Simulation summary

Measurements on BeO (hexagonal, P63mc) find a formation enthalpy of -610.9 kJ/mol, or -3.166 eV/atom (293 K). At the GAM level, BeO (space group P63/m) shows a formation energy of -2.1 eV atom⁻¹.
According to LAK, AlPt2Sc3 (space group Immm, no. 71) has a density of states N(E) averaged over approximately EF ± 0.4 eV of 0.558 states/eV per atom.
At the HSE12s level, InRhIrTa (space group I-4m2, no. 119) (on the lattice of ZrIrRhIn) shows a calculated band gap of 0.0 eV.
According to r2SCAN+SOC, Zr2N (space group P42/mnm, no. 136) has a density of states N(E) averaged over approximately EF ± 0.2 eV of 0.447 states/eV per atom.
According to HSE06, RbY2InS4 (space group P-6m2) has a crystallographic density Dx of 3.959 g/cm³, a mean nearest-neighbour (NN) spacing of 2.885 Å, an a of 4.020 Å, a unit cell dimension c of 15.18 Å and an average In-site bond length (6 nearest neighbors) of 3.235 Å.
According to r2SCAN, AlNiRuTi (space group F-43m, no. 216) has a density of states N(E) averaged over approximately EF ± 0.2 eV of 0.718 states/eV per atom and an average Fermi velocity of 3.359 10⁵ m/s.
In the lab, unstrained Cu3PSe4 (Pmn21) shows a volume of 20.45 Å³/atom (diffraction). According to PBEsol, Cu3PSe4 (space group P-43m) (+0.5% biaxial strain in the (001) plane) has an average volume per atom of 20 Å3/atom.
At the r2SCAN level, WMgCl6 (space group R-3, no. 148) (remark: without LO-TO splitting) shows a highest phonon wavenumber at q = 0 (without LO–TO splitting) of 362 1/cm.
At the optPBE-vdW level, thiophosphoryl trifluoride (space group Pmn21, no. 31) shows a formation energy of -2.0 eV atom⁻¹.
At the PET-MAD-S 1.6+D3(BJ) (machine-learned potential) level, Ga2BAs3 (space group I-4m2) shows an average volume per atom of 19 Å3/atom.
According to HSE06, ordered Sn0.5Ge0.5 (space group P3m1, no. 156) (at 1.5 GPa) (remark: without LO-TO splitting) has a highest phonon wavenumber at q = 0 (without LO–TO splitting) of 252 1/cm.
Experimentally, unstrained In3Ni2 (P-3m1) has a volume of 17.65 Å³/atom (diffraction). At the r2SCAN+rVV10 level, In3Ni2 (space group P-3m1, no. 164) (-1% biaxial strain in the (11-20) plane) shows an average volume per atom of 17 Å3/atom.
At the PBEsol level, GaCuMo4 (space group I422, no. 97) (remark: without LO-TO splitting) shows a highest phonon wavenumber at q = 0 (without LO–TO splitting) of 319 1/cm.
According to OFR2, M'-gadolinium tantalate (+1.5% shear strain between [010] and [100]) has a largest single-site spin moment (m_max) of 6.649 μ_B.
According to HISS, AlMo3W3Ta (space group R3, no. 146) (on the lattice of TaNb3Mo3Al) has a density of states N(E) averaged over approximately EF ± 0.2 eV of 0.732 states/eV per atom.
Experiment gives HfS2 (P-3m1) a density of 6.03 g/cm³. At the r2SCAN+rVV10 level, hafnium disulphide (space group R-3m, no. 166) shows a crystallographic density Dx of 5.866 g/cm³, a mean nearest-neighbour (NN) spacing of 2.542 Å, an a of 3.634 Å, a unit cell dimension c of 18.02 Å and an average Hf-site bond length (6 nearest neighbors) of 2.542 Å.
According to vdW-DF3-opt1, ordered Ba0.5Sr0.5Sc2S2Se2 (space group C222, no. 21) has an electron band mass of 0.80 m₀.
At the r2SCAN level, VZr3N4 (space group Pmm2, no. 25) shows a λe-ph of 0.812 and an average distance an electron travels between collisions at room temperature of 2.356 nm.
According to r2SCAN, InCu4La (space group F-43m, no. 216) (+1% biaxial strain in the (001) plane) has an E(ε) − E(0) of 1.297 meV/atom and a mean in-plane stress σ∥ (positive = tensile) of 1.228 GPa.
At the PET-OMAD-S (machine-learned potential) level, Si2S3O (space group C2, no. 5) (+1% biaxial strain in the (010) plane) shows an E(ε) − E(0) of 0.981 meV/atom and a mean in-plane stress σ∥ (positive = tensile) of 0.783 GPa.
According to PBEsol, Zn2Cd2Be3Se7 (space group R3m, no. 160) has a harmonic average of the effective mass of holes over crystal directions of 0.451 m₀, a Hill shear modulus of 28.26 GPa, a Young's modulus E in the Hill approximation of 73.83 GPa, a C11 of 98.98 GPa and a C12 of 40.49 GPa.
At the PBEsol level, InSc2N3 (space group I4/mmm, no. 139) (at 5 GPa) shows a calculated lowest direct band-gap energy E_dir of 0.447 eV.
According to HISS, AlPd2Nb (space group P4/mmm, no. 123) (at 4 GPa) has an average volume per atom of 15 Å3/atom.
According to PET-MAD-S 1.6 (machine-learned potential), ordered Si0.5Ge2.5P4 (space group Cc, no. 9) has a lowest optical phonon frequency at Γ (imaginary shown as negative) of 60.26 1/cm.